Simulation summary

Hf5ZrAs8 (space group I-4)
functional: DFT-HSE06
mean density of states in a window of roughly ±0.4 eV centred on E_F: 0.117 states/eV per atom
excess enthalpy over a mechanical mixture of I-43d Hf3As4 and I-43d Zr3As4: -0.087 meV atom⁻¹

FeCo2Ga (space group Fm-3m)
functional: HSE03
mean atomic volume: 12.1 Å^3/atom
measured: volume = 11.80 Å³/atom (diffraction)

SnPbSi2 (space group R3m)
functional: DFT-HSE06
mean atomic volume: 28.2 Å^3/atom

RbSbTe2 (space group R-3m)
functional: DFT-r2SCAN
CBM effective mass: 0.16 m0

Sr2YAgSe4 (space group P2/m)
functional: DFT (LDA)
CBM effective mass: 0.43 m0

Ta3Cr2 (space group I4/mmm)
functional: PET-OMat-S (machine-learned potential)
single-crystal elastic constant C44: 42.37 GPa
ν (Hill average): 0.372
speed of sound (longitudinal, polycrystalline): 4.558 km/s
S-wave velocity of the polycrystalline material: 2.060 km/s
Debye characteristic temperature from elastic data: 277.1 K

Be2SnSiP4 (space group I-4)
functional: vdW-DF3-opt1
CBM effective mass: 0.32 m0

Sc2H2O2SeS (space group Pm)
functional: SevenNet-0 (machine-learned potential)
heat of formation: -1.94 eV per atom

PrCoCuB2 (space group F222)
functional: DFT-PBEsol
crystallographic density D_x: 7.724 g cm⁻³
average distance from each atom to its closest neighbor: 2.203 angstrom
average distance d_avg from Co to the 4 nearest atoms: 2.038 angstrom
average distance d_avg from Cu to the 4 nearest atoms: 2.038 angstrom

LaRh2In2B (space group P4/mmm)
functional: SOGGA
heat of formation: -0.49 eV per atom

Pd4Sn (space group P2/m)
functional: DFT-PBEsol
mean density of states in a window of roughly ±0.4 eV centred on E_F: 0.546 states/eV per atom

In2B3As4Sb (space group Cm)
functional: DFT-HSE06
heat of formation: 0.10 eV per atom

NaCa2BiO (space group P4/mmm)
functional: SOGGA
single-crystal elastic constant C13: 23.66 GPa
single-crystal elastic constant C33: 100.7 GPa
single-crystal elastic constant C44: 42.73 GPa
ν (Hill average): 0.184
speed of sound (longitudinal, polycrystalline): 4.660 km/s
S-wave velocity of the polycrystalline material: 2.900 km/s

Al3Co4Si4 (space group I-43m)
functional: DFT-PBEsol
remark: without LO-TO splitting
highest-frequency Γ mode without LO–TO splitting: 582 1/cm

wolframite-type InVO4, -3% biaxial strain in the (001) plane
functional: DFT-HSE06
calculated lowest direct bandgap: 3.005 eV

SnO (space group Pca21)
functional: rVV10
calculated band-gap energy: 1.67 eV
measured: SnO (P4/nmm): band gap = 0.7 eV

orthorhombic tridymite (SiO2) (space group C222_1), -1% uniaxial strain along [001]
functional: DFT-HSE06
unit-cell parameter a: 5.008 angstrom
b: 8.883 angstrom
c-axis length: 8.264 angstrom
crystallographic density D_x: 2.171 g cm⁻³
average distance from each atom to its closest neighbor: 1.605 angstrom
distance from oxygen to the closest atom in its first coordination shell: 1.600 angstrom
measured: SiO2 (C2221): a = 5.034, b = 8.755, c = 8.212 Å (diffraction, on the paper's own axes); unstrained SiO2 (α-tridymite, C2221): density = 2.26 g/cm³

LaSbO4 (space group C2/c)
functional: MACE-MPA-0+D3(BJ) (machine-learned potential)
bulk elastic modulus: 132 GPa

In2Al4N5As (space group Cm)
functional: PET-OMat-S (machine-learned potential)
G_Hill: 63.32 GPa
Hill-averaged Young's modulus: 163.5 GPa
maximum zone-centre vibrational frequency of the computational cell: 726.6 1/cm
ν (Hill average): 0.291
Vickers hardness H_V from an empirical formula: 9.562 GPa
speed of sound (longitudinal, polycrystalline): 6.695 km/s

LaWN3 (space group Pmc2_1)
functional: DFT-r2SCAN
mean atomic volume: 13.1 Å^3/atom

Mg2SnPbPAs3 (space group P1)
functional: DFT-r2SCAN
CBM effective mass: 0.08 m0

Ti2V3Mn (space group R-3m)
functional: DFT-HSE06
remark: without LO-TO splitting
highest-frequency Γ mode without LO–TO splitting: 358 1/cm

half-Heusler TiIrSb (space group F-43m), +1.2% uniaxial strain along [110]
functional: DD-RSH-CAM
calculated band-gap energy: 1.52 eV
measured: unstrained TiIrSb (F-43m): optical gap = 2.4 eV (diffuse reflectance)

Ga3AlAsSb2P (space group Pm)
functional: DFT-r2SCAN
lowest ω_opt(Γ) (< 0 if imaginary): 57.47 1/cm